Simulation summary

Within HSE06@PBE, aluminum-site gallium (site 1 of 2) in ordered In<sub>0.4</sub>Al<sub>0.6</sub>As (C2) (1 out of 9) is found to have a calculated maximum gap around the Fermi energy of 1.347 eV and a calculated energy gap between occupied and unoccupied states of 1.347 eV. Neutral antisite antimony on the sulfur sublattice (site 1 of 4) in KSbP<sub>2</sub>S<sub>7</sub> (C2) (calculated in a cell of 33 atoms) was studied in HSE06@PBE, where its calculated maximum gap around the Fermi energy equals 1.574 eV, its calculated energy gap between occupied and unoccupied states equals 1.287 eV, its net spin magnetization integrated over the cell equals 1 Bohr magnetons and its largest atomic spin magnetic moment equals 0.279 Bohr magnetons. Experimentally, Mg0.25Zn0.75O (alloy, wurtzite, P63mc) has a band gap of 3.8 eV (film, 300 K, optical absorption). Within PBE0@PBE, a neutral vacant oxygen site (next to 2 Mg and 4 Zn) in ordered Mg<sub>0.25</sub>Zn<sub>0.75</sub>O (Pm-3m) (calculated in a cell of 32 atoms) is found to have a calculated maximum gap around the Fermi energy of 3.051 eV and a calculated energy gap between occupied and unoccupied states of 3.051 eV. Within HSE06@PBE, InGa<sub>2</sub>P<sub>3</sub> (P3m1) is found to have a calculated maximum gap around the Fermi energy of 1.780 eV and a calculated energy gap between occupied and unoccupied states of 1.780 eV. A sheet of BiSbSeTe<sub>2</sub> was studied in HSE06, where its calculated maximum gap around the Fermi energy equals 1.053 eV and its calculated energy gap between occupied and unoccupied states equals 1.053 eV. Nitrogen-site oxygen in Sr<sub>2</sub>NCl (strontium nitride chloride) (R-3m) (dopant: O, 14.3%) was studied in LAK, where its calculated maximum gap around the Fermi energy equals 2.213 eV and its calculated energy gap between occupied and unoccupied states equals 0.000 eV. B<sub>2</sub>PN (P-4m2) was studied in r2SCAN, where its calculated maximum gap around the Fermi energy equals 0.703 eV and its calculated energy gap between occupied and unoccupied states equals 0.703 eV. In experiments on undoped CuGaO2 (delafossite), the optical gap is 3.6 eV (direct absorption edge). Within PBEsol, F substituting for O in 2H-CuGaO2 (P63/mmc) (6.25% F) is found to have a calculated maximum gap around the Fermi energy of 0.522 eV and a calculated energy gap between occupied and unoccupied states of 0.000 eV. Measurements on ZnTe (F-43m) find a band gap of 2.26 eV (bulk). ZnTe (zinc telluride) was studied in LDA, where its calculated maximum gap around the Fermi energy equals 1.036 eV and its calculated energy gap between occupied and unoccupied states equals 1.036 eV. Phosphorus-site arsenic (site 5 of 6) in InGa<sub>3</sub>AlBP<sub>6</sub> (P1) (1 out of 24) was studied in HSE06@PBE, where its calculated maximum gap around the Fermi energy equals 1.871 eV and its calculated energy gap between occupied and unoccupied states equals 1.871 eV. Within r2SCANh, Sr substituting for Cs in CsMnI3 (P63/mmc) (1 in 6) is found to have a calculated maximum gap around the Fermi energy of 3.171 eV, a calculated energy gap between occupied and unoccupied states of 0.421 eV, a net spin magnetization integrated over the cell of 1 Bohr magnetons and a largest atomic spin magnetic moment of 4.550 Bohr magnetons. Te substituting for S in NaLi2PS4 (I-4) (1 in 16) was studied in HSE06@PBE, where its calculated maximum gap around the Fermi energy equals 2.766 eV and its calculated energy gap between occupied and unoccupied states equals 2.766 eV.